Q: What does DFT (LDA) give for GeO2 (space group P43212)?
A: The calculated band gap is 3.11 eV.
Experimentally, GeO2 (rutile, P42/mnm) has a band gap of 4.68 eV (10 K, optical absorption).